First-principles data

formula & space group & case & theory & remark & result & expt. \\
\hline
GeSbSe3 & R-3 & under uniaxial strain of +0.5% in the [1-100] direction & r²SCAN+D3(BJ) & - & energy relative to the unstrained cell 0.127 meV/atom; uniaxial stress, positive in tension 0.299 GPa & - \\
As4Te3 & R-3m & at p = 1.5 GPa & HSE06+D3(BJ) & - & computed band gap 0.00 eV & - \\
Cd2Mg3ZnS6 & P1 & - & DFT-r2SCAN & - & mean electron effective mass 0.24 m_e & - \\
tetradymite-type Bi2Te2Se & R-3m & -1.5% uniaxial strain along [1-100] & optB86b-vdW & - & energy relative to the unstrained cell 1.206 meV/atom; uniaxial stress, positive in tension -0.774 GPa & - \\
ZrTi2N & Cmmm & - & DFT-r2SCAN & - & phonon-limited resistivity at 300 K 20.3 μΩ cm & - \\
Au3Sn6BiSb2 & C2/m & under uniaxial strain of +1.5% in the [001] direction & DFT-r2SCAN & - & lattice constant a 7.286 Å; lattice constant b 12.71 Å; lattice constant c 7.225 Å; density 9.286 g/cm³; mean distance to the nearest neighbour 2.886 Å; shortest distance from Sn to its first shell of neighbours 2.814 Å & - \\
Cu2CdSnS2Se2 & C2 & (001) in-plane biaxial strain of +1.5% & DFT-r2SCAN & - & volume 23.1 Å³/atom & - \\
InAlPAs & P3m1 & [1-100]–[0001] shear strain: +1.5% & DFT-PBEsol & - & energy relative to the unstrained cell 0.463 meV/atom; shear stress 0.411 GPa & - \\
MgInF6 & Fm-3m & - & DFT-HSE06 & - & computed band gap 0.00 eV & - \\
VAg & P4/nmm & - & HISS & doubtful & mean Fermi velocity 4.206 10⁵ m/s & - \\
HfSn2SSe5 & P3m1 & - & DFT (LDA) & doubtful: it includes the strain energy of another functional's geometry & formation energy -0.71 eV/atom & - \\
LuAl & Pm-3m & under uniaxial strain of -0.8% in the [001] direction & DFT-HSE06 & - & volume 21.7 Å³/atom & - \\
H4SnNI3 & R3 & - & GAM & doubtful & mean electronic relative permittivity 4.011; long-wavelength refractive index (mean over directions) 2.003 & - \\
TaVPd2Si4 & P4/mmm & - & DFT (LDA) & - & density of states within about 0.2 eV of the Fermi level 0.535 states/eV per atom & - \\
2H-WS2 & P63/mmc & +3.6% shear strain between [0001] and [11-20] & HSE06+D3(BJ) & - & computed band gap 1.56 eV & unstrained WS2 (2H, P63/mmc): band gap = 1.3 eV (indirect) \\
Mg3Mn3Se4Te2 & P3m1 & - & v2-sregTM & not the ground state & largest spin moment on one atom 4.415 μB & - \\
hexagonal diamond elemental silicon & P6_3/mmc & - & DFT-r2SCAN & without LO-TO splitting & highest zone-center phonon frequency 514 cm-1 & highest zone-centre phonon = 516 cm⁻¹ (4-layer polytype, powder, Raman at room temperature) \\
CaBiAsO6 & P312 & +0.5% biaxial strain in the (11-20) plane & DFT-PBEsol & - & volume 13.2 Å³/atom & - \\
In2Al3GaAs4P2 & Cm & at p = 2 GPa & GW (G0W0 from r²SCAN) & - & computed band gap 1.48 eV & - \\
TiSnPtTe6 & P3m1 & - & DFT (LDA) & - & density of states within about 0.2 eV of the Fermi level 0.515 states/eV per atom & - \\
Ga3PAsN & Imm2 & - & DFT-r2SCAN & - & formation energy -0.30 eV/atom & - \\
BaCa2SrNb2O9 & P-3m1 & - & r²SCAN+D3(BJ) & - & mean electronic relative permittivity 3.710; long-wavelength refractive index (mean over directions) 1.926; birefringence (extraordinary less ordinary index) -0.171 & - \\
BeAg2SnSe4 & I-42m & - & DFT-PBEsol & - & density of states within about 0.2 eV of the Fermi level 0.097 states/eV per atom; shear modulus (Hill average) 18.27 GPa; Young's modulus (Hill average) 49.70 GPa; elastic constant C11 69.55 GPa; elastic constant C12 51.33 GPa; elastic constant C13 52.16 GPa & - \\
NaSnP & R3m & - & DFT-PBEsol & doubtful & static dielectric constant 16.5 & - \\